DFT results

Compound & Symmetry & System & Theory & Remark & Result & observed \\
\hline
rutile HfO2 & P42/mnm & (001) surface, 6.4 Å film & DFT-LDA & - & surface energy 1.94 J m-2 & - \\
SnCuO$_2$ & Cm & - & rev-vdW-DF2 & - & a-axis lattice constant 5.873 Å; lattice parameter b 4.193 Å; c 9.637 Å; crystal density 6.028 g/cm^3; avg. NN distance r$_{NN}$ 1.966 Å; β (conventional cell) 95.89 ° & - \\
ordered HfSe$_{0.5}$Te$_{1.5}$ & P3m1 & neutral vacancy on the tellurium sublattice (site 3 of 3), 24-atom supercell, referenced to the pure elements & DFT-LDA & doubtful: it includes the strain energy of another functional's geometry & ΔE$_f$ 0.95 eV & - \\
zinc(II) sulfide (ZnS) & I$\bar{4}$m2 & neutral hydrogen interstitial, 32-atom supercell at -1% equibiaxial strain parallel to (001), S-rich growth conditions & GGA-PBEsol & - & ΔE$_f$ 2.45 eV & - \\
NbTi$_3$Si$_4$ & Pmmm & - & GGA-PBE & - & a-axis lattice constant 3.590 Å; lattice parameter b 4.417 Å; c 7.581 Å; crystal density 4.819 g/cm^3; avg. NN distance r$_{NN}$ 2.603 Å; average distance between Nb and its 12 nearest neighbours 2.798 Å & - \\
Sc$_2$BiO$_4$Br & P4/mmm & - & GGA-PBEsol & - & a-axis lattice constant 3.887 Å; c 9.520 Å; crystal density 5.113 g/cm^3; avg. NN distance r$_{NN}$ 2.170 Å; minimum distance between any two atoms 2.049 Å & - \\
MgCd$_2$S$_2$Se(11$\bar{2}$0) surface & P3m1 & 4.2 Å slab & GGA-PBE & - & computed min. direct gap 2.414 eV & - \\
ordered InP$_{0.2}$As$_{0.8}$ & R3m & - & r2SCAN meta-GGA & - & V/N 27.9 Å³ per atom & - \\
FeB-type hafnium monosilicide(001) surface & - & 13.0 Å slab & GGA-PBEsol & - & avg. NN distance r$_{NN}$ 2.550 Å; height difference between the highest and lowest nuclei in the film 12.06 Å; minimum distance between any two atoms 2.412 Å & - \\
SnBiSbTe$_4$ & - & atomically thin sheet & GGA-PBE & - & VBM depth below vacuum 5.05 eV & - \\
TiSnS$_2$Se$_2$ & P2/m & atomically thin sheet, 2-layer slab & GGA-PBEsol & - & density of states within about 0.2 eV of the Fermi energy 0.249 states/eV per atom & - \\
FeMo$_2$(11$\bar{2}$0) surface & P$\bar{3}$m1 & 10.9 Å slab & GGA-PBE & doubtful: it includes the strain energy of another functional's geometry & surface energy 2.53 J m-2 & - \\
GaAl$_2$PAs$_2$ & P3m1 & neutral vacancy on the gallium sublattice, 24-atom supercell, referenced to the pure elements & SevenNet-0 (machine-learned potential) & - & ΔE$_f$ 2.26 eV & - \\
HfGeO4 & Cmmm & (100) surface, 9.8 Å film & HSE06@PBE & - & E$_{vac}$ − E$_{CBM}$ 6.76 eV & - \\
MoFe2B4 & Immm & neutral B vacancy (5-fold site), 35-atom cell & GGA-PBEsol & - & density of states within about 0.4 eV of the Fermi energy 0.574 states/eV per atom; spin polarization P close to the Fermi level -51.48 %; net spin magnetic moment per cell 9.281 Bohr magnetons; largest atomic spin magnetic moment 1.199 Bohr magnetons & - \\
Si3As3N & P63/m & - & revTPSS & - & computed min. direct gap 1.324 eV & - \\
copper(II) oxide (CuO) & P4$_2$/mmc & (101) slab, 5.0 Å slab & BLYP+U & - & density of states within about 0.2 eV of the Fermi energy 0.450 states/eV per atom & - \\
iron palladium (FePd) & R$\bar{3}$m & - & MEAM (force field) & - & shear modulus (VRH average) 47.57 GPa; Hill Young's modulus E$_H$ 130.5 GPa; stiffness matrix element C11 292.8 GPa; stiffness matrix element C12 161.7 GPa; stiffness matrix element C13 114.7 GPa; stiffness matrix element C33 203.1 GPa & - \\
MoReS$_4$ & C2/m & atomically thin sheet, 1L nanosheet & PBE+D3(BJ) & - & cleaving energy 0.59 J m-2 & - \\
L11 NiCu(11$\bar{2}$0) surface & R$\bar{3}$m & 6.2 Å slab & MEAM (force field) & - & surface energy 1.66 J m-2 & - \\
Ti2SiGe & P2/m & neutral Ti vacancy, 24-atom cell, from the pure elements & r2SCAN meta-GGA & doubtful: it includes the strain energy of another functional's geometry & ΔE$_f$ 2.01 eV & - \\
ordered Ta$_{1.5}$Nb$_{0.5}$O$_5$ & Pm & - & GGA-PBEsol & - & E$_f$ -2.78 eV/atom & - \\
SnSi3 & P3m1 & (11-20) surface, 8.0 Å film, hydrogen-capped & SevenNet-0 (machine-learned potential) & - & surface formation energy with respect to the bulk and H$_2$ molecules 0.027 J m-2 & - \\
rhombohedral Bi & R-3m & Sb substituting for Bi, 6.25% Sb & GGA-PBEsol & doubtful & density of states within about 0.4 eV of the Fermi energy 0.223 states/eV per atom & - \\
In$_4$CN$_3$ & Pm$\bar{3}$m & neutral antisite nitrogen on the carbon sublattice, 32-atom host supercell & GGA-PBEsol & - & density of states within about 0.4 eV of the Fermi energy 0.287 states/eV per atom & - \\
HfNCl & Pmmn & sheet, 2 layers & HSE03 & - & E$_{vac}$ − E$_{CBM}$ 3.72 eV & - \\
Ga$_4$Al$_2$N$_3$P$_3$ & P3m1 & - & GGA-PBE & - & a-axis lattice constant 3.522 Å; c 17.49 Å & - \\
ordered CdS$_{0.8}$Se$_{0.2}$(100) surface & Imm2 & 8.3 Å slab & r2SCAN meta-GGA & - & computed band gap 2.03 eV & - \\
hcp copper(0001) surface & - & 10.3 Å slab & DFT-LDA & doubtful: it includes the strain energy of another functional's geometry & surface energy 2.00 J m-2 & Cu (fcc, Fm-3m): mean surface energy 1.7 J/m² \\
anatase-type zirconium oxide & - & - & GGA-PBE & - & V/N 14.6 Å³ per atom & ZrO2 (P21/c): volume 11.72 Å³/atom (diffraction) \\
Ge$_2$InSbTe$_5$ & P3m1 & neutral vacancy on the antimony sublattice, 36-atom host supercell & r2SCAN+rVV10 & doubtful & density of states within about 0.4 eV of the Fermi energy 0.277 states/eV per atom & - \\
disilicon dinitride oxide (Si$_2$N$_2$O) & Cmc2$_1$ & gallium at the silicon position, 1-in-12 replacement & GGA-PBE & - & computed largest gap near E$_F$ 4.666 eV; computed energy gap between occupied and unoccupied states 0.000 eV & - \\